1. zinc silicon nitride (R3m), (11-20) slab, 6.1 Å thick layer: DFT-PBEsol γ_surf 1.29 J m⁻²
2. rock-salt KCl (Fm-3m), (110) surface, 6.6 Å film: HSE06@PBE VBM depth below vacuum 6.66 eV [lab value: KCl (Fm-3m): ionisation energy = 8.6 eV (slow-electron absorption)]
3. PbSi2GeSn2 (P3m1): PET-OMat-S (machine-learned potential) G_Hill 27.83 GPa, modulus of elasticity (Hill average) 69.44 GPa, C11 87.43 GPa, C12 27.46 GPa, C13 22.45 GPa, C33 92.84 GPa
4. Ta2Si (I4/mcm), Sn substituting for Si, 25% Sn: vdW-DF-cx density of states within about 0.4 eV of the Fermi energy 0.601 states/eV per atom
5. 3R-molybdenum diselenide (R3m), 2D sheet, layer count 5: revTPSS (remark: doubtful) electron affinity (EA) 4.01 eV
6. Sn3SSe5 (R3), 2D sheet, layer count 2: HSE06@PBE calculated minimum direct band gap 1.525 eV [lab value: bulk Sn3SSe5 (alloy, P-3m1): optical gap = 1.41 eV (300 K, piezoreflectance)]
7. ordered Cd0.5Hg0.5S0.5Se0.5 (P3m1): PET-MAD-S 1.6 (machine-learned potential) heat of formation -0.50 eV per atom
8. Al3Sn (I4/mmm), neutral Al vacancy (V_Al) (site 2 of 2), 32-site supercell, μ_Al at the Al-rich limit: DFT-PBE (remark: doubtful: it includes the strain energy of another functional's geometry) formation energy -0.14 eV
9. W2MoReSe8 (Pmm2), substitutional P on the Se site (P_Se) (site 1 of 4), 1 in every 16 substituted: rev-vdW-DF2 (remark: doubtful: the cells may differ in a second way, such as a distortion that only some of them made, so their differences needn't come from the stated change) density of states within about 0.4 eV of the Fermi energy 0.282 states/eV per atom
10. Sc4AlInN6 (Pmmn), (010) surface, 4.7 Å film: DFT-PBE γ_surf 2.78 J m⁻²
11. eta-Hf3N2: DFT-PBE cell length a 3.218 Å, unit-cell edge length c 23.34 Å [lab value: a = 3.206, c = 23.26 Å (ε, X-ray powder diffraction)]
12. SnSi2Ge3 (P3m1), substitutional In on the Si site (In_Si) (site 2 of 2), 1 in every 8 substituted: vdW-DF2 (remark: doubtful: it includes the strain energy of another functional's geometry) energy of substitution 0.26 eV
13. ordered In0.5Al0.5P0.5As0.5 (R3m): DFT (LDA) cell length a 4.061 Å, unit-cell edge length c 19.82 Å, calculated density 4.358 g cm⁻³, mean nearest-neighbor separation 2.416 Å, shortest interatomic distance d_min 2.345 Å
14. ScTlS2 (P6_3/mmc), substitutional Hg on the Tl site (Hg_Tl), 1 in every 8 substituted: DFT-r2SCAN energy of substitution 1.42 eV
15. MgGeN2 (P3m1): r²SCAN+D3(BJ) CBM effective mass 0.17 m0
16. spinel tin nitride, neutral Sn vacancy (V_Sn) (6-fold site), 28-site supercell, μ_N at the N-rich limit: DFT-PBEsol formation energy 7.97 eV